## monoclinic zirconium(IV) oxide, (100) facet, 15.2 Å film
revPBE results
theoretical band gap: 3.4 eV
measured: bulk ZrO2 (P21/c): band gap = 5.5 eV

## zinc-blende SiGe, (110) facet, 9.9 Å film, hydrogen-capped
r2SCAN results
ionization energy: 4.7 eV

## zirconium titanate (ZrTiO4) in Pc, (010) facet, 4.9 Å film
LDA results
mean distance to the closest neighbouring atom: 1.886 Å
extent of the slab's atomic coordinates along the surface normal: 4.119 Å
shortest nearest-neighbor distance: 1.806 Å

## trisodium orthovanadate (Na3VO4) in I-42m, point defect Vac_V^{0}, 32-atom cell, from the pure elements
PBEsol results
energy of formation: 13.0 eV

## MgZnO2 in Pmc2_1, (010) facet, 16.8 Å film
HSE06@PBE results
ionization energy: 6.7 eV

## Sn4SSe7 in Pm, 2D form, 1 layer
PBE+D3(BJ) results
cleavage energy Ecl: 0.4 J/m^2

## titanium(IV) oxide-II, (100) facet, 9.2 Å film
GLLB-SC results
theoretical minimum direct band gap: 4.488 eV
measured: bulk TiO2 (anatase, I41/amd): smallest direct gap = 3.5 eV

## ilmenite-type lithium metaniobate in R-3, (0001) facet, 9.5 Å film
r2SCAN results
electron affinity: 2.5 eV
measured: LiNbO3 (R3c): electron affinity = 1.5 eV